{"formula": "HgSr", "sg": "Pm-3m, #221", "xc": "DFT (r2SCAN)", "electronic density of states near the Fermi level (within about 0.4 eV) [states/eV per atom]": 0.651}
{"formula": "mohite (dicopper tin trisulfide)", "case": "(010) face, d_slab = 5.8 Å", "xc": "PW91", "remark": "doubtful: the gap is so narrow that the bands may be crossed or inverted", "theoretical min. direct gap [eV]": 0.505}
{"formula": "WGeSi(001)", "sg": "Cmcm, #63", "case": "d_slab = 4.6 Å", "xc": "DFT (LDA)", "work function Φ [eV]": 4.9}
{"formula": "tellurium", "sg": "C2, #5", "expt.": "Te (P3221): volume 33.77 Å³/atom (diffraction)", "xc": "MACE-MPA-0 (machine-learned potential)", "remark": "doubtful: it relaxed to a cell whose proportions differ from the given one's by over 8%", "average volume per atom [Å³ per atom]": 33}
{"formula": "Sn2GaPt9", "sg": "P-3m1, #164", "xc": "revPBE", "remark": "doubtful: it includes the strain energy of another functional's geometry", "formation energy referenced to the Pm-3m phases of Pt3Ga and Pt3Sn [meV per atom]": -2.977}
{"formula": "ε-dititanium nitride(100)", "case": "d_slab = 5.0 Å", "xc": "DFT (PBE)", "work function Φ [eV]": 3.3}
{"formula": "MoTaS3Se", "sg": "P3m1, #156", "case": "arsenic substituting for sulfur (As_S) (site 2 of 3), 16.7% As substitution", "xc": "LDA (VWN)", "remark": "doubtful", "electronic density of states near the Fermi level (within about 0.4 eV) [states/eV per atom]": 0.542}
{"formula": "NiTa3Si4", "sg": "Pm, #6", "case": "arsenic substituting for silicon (As_Si) (next to 2 Ni, 3 Si and 4 Ta), 12.5% As substitution", "xc": "DFT (r2SCAN)", "electronic density of states near the Fermi level (within about 0.4 eV) [states/eV per atom]": 0.463}